Se (P3121): calculated and measured properties

C12
- calculated, LDA: 15.2 GPa
- calculated, r2SCAN+rVV10: 8.48 GPa
- calculated, PET-OMAD-S+D3(BJ) (machine-learned potential): 29.01 GPa
- calculated, PBE+D3(BJ): 9.33 GPa
- calculated, AM05: 3.87 GPa
- calculated, PBE+D3: 6.46 GPa
- calculated, PBE+D4: 10.2 GPa
- calculated, PBEsol+D4: 13.71 GPa
- calculated, PET-OMat-S+D3(BJ) (machine-learned potential): 10.22 GPa
- calculated, PBEsol: 10.41 GPa
- expt.: 7.1 GPa (hexagonal, single crystal, 300 K)
- expt.: 7.3 GPa (trigonal, single crystal, 298 K)

Bulk modulus
- calculated, PBE+D3(BJ): 27.58 GPa
- calculated, PBEsol+D3(BJ): 43.46 GPa
- calculated, r2SCAN+rVV10: 20.55 GPa
- calculated, PET-OMat-S+D3(BJ) (machine-learned potential): 25.07 GPa
- calculated, LDA: 39.52 GPa
- calculated, PBE+D3: 19.53 GPa
- calculated, AM05: 15.52 GPa
- calculated, PBEsol+D4: 38.62 GPa
- calculated, PET-OMAD-S+D3(BJ) (machine-learned potential): 43.16 GPa
- calculated, PBEsol: 29.05 GPa
- calculated, PBE+D4: 29.81 GPa
- expt.: 7.9 GPa (hexagonal, piston displacement)

Poisson's ratio
- calculated, PBEsol+D4: 0.226
- calculated, PBE+D3(BJ): 0.22
- calculated, AM05: 0.195
- calculated, PET-OMAD-S+D3(BJ) (machine-learned potential): 0.347
- calculated, r2SCAN+rVV10: 0.27
- calculated, PET-OMat-S+D3(BJ) (machine-learned potential): 0.252
- calculated, PBE+D4: 0.212
- calculated, PBE+D3: 0.211
- calculated, LDA: 0.234
- calculated, PBEsol: 0.224
- expt.: 0.27

C13
- calculated, PBE+D4: 26.82 GPa
- calculated, PBEsol: 28.63 GPa
- calculated, PET-OMAD-S+D3(BJ) (machine-learned potential): 36.19 GPa
- calculated, r2SCAN+rVV10: 21.4 GPa
- calculated, PBE+D3(BJ): 26.81 GPa
- calculated, AM05: 16.89 GPa
- calculated, PBE+D3: 18.14 GPa
- calculated, PET-OMat-S+D3(BJ) (machine-learned potential): 22.34 GPa
- calculated, LDA: 36.61 GPa
- calculated, PBEsol+D4: 36.66 GPa
- expt.: 25.2 GPa (trigonal, single crystal, 298 K)
- expt.: 26.2 GPa (hexagonal, single crystal, 300 K)
- expt.: 20.2 GPa (at room temperature, on a single crystal)

Debye temperature
- calculated, PET-OMat-S+D3(BJ) (machine-learned potential): 190.3 K
- calculated, PBE+D4: 225.4 K
- calculated, AM05: 170 K
- calculated, LDA: 245.4 K
- calculated, PBE+D3: 199.1 K
- calculated, PBEsol: 216.6 K
- expt.: 150 K (hexagonal)
- expt.: 151 K (trigonal, calorimetric)
- expt.: 152 K (in the low-temperature limit)

Electron mobility at 300 K
- calculated, PBEsol on HSE06 bands+SOC: 534 cm²/(V s)
- expt.: 2 cm²/(V s) (293 K)

Volume
- calculated, revPBE+D3: 25.95 Å³/atom
- calculated, PBE+D3: 25.74 Å³/atom
- calculated, PBE+D4: 24.3 Å³/atom
- calculated, PET-OMat-S+D3(BJ) (machine-learned potential): 25.3 Å³/atom
- calculated, SevenNet-l3i5+D3(BJ) (machine-learned potential): 25.33 Å³/atom
- calculated, r2SCAN+D3: 22.17 Å³/atom
- calculated, PBE+D3(BJ): 24.43 Å³/atom
- calculated, AM05: 25.77 Å³/atom
- calculated, PBEsol+D4: 22.86 Å³/atom
- calculated, PBEsol: 24.01 Å³/atom
- calculated, r2SCAN+D3(BJ): 26.6 Å³/atom
- calculated, LDA: 22.92 Å³/atom
- calculated, PET-OMAD-S+D3(BJ) (machine-learned potential): 22.4 Å³/atom
- calculated, PBEsol+D3: 24.09 Å³/atom
- expt.: 27.26 Å³/atom (diffraction)
- expt.: 26.10 Å³/atom (diffraction)

Direct gap
- calculated, PBE: 0.48 eV
- calculated, PBEsol: 0.41 eV
- calculated, r2SCAN: 0.72 eV
- calculated, LDA+SOC: 0.28 eV
- calculated, mBJ: 0.86 eV
- calculated, HSE06: 1.14 eV
- calculated, OFR2: 0.82 eV
- calculated, HSE06+D3(BJ): 1.19 eV
- calculated, PBE0+D4+SOC: 1.48 eV
- calculated, PBE+SOC: 0.34 eV
- calculated, r2SCAN+rVV10: 1.23 eV
- calculated, LAK: 0.95 eV
- calculated, SCAN: 0.75 eV
- calculated, LDA: 0.39 eV
- expt.: 1.95 eV (smallest direct gap, at an unstated temperature)